Computed values

Formula & Symmetry & measured & Method & Result \\
\hline
MgZnTh2N4 & Pmm2 & - & DFT-r2SCAN & lowest optical phonon frequency at Γ (imaginary shown as negative) 69.99 cm^-1 \\
LaNiSn & P4/nmm & LaNiSn (Pnma): band gap 0 eV (a metal, no gap) & PBEsol+DMFT & calculated band gap 0.00 eV \\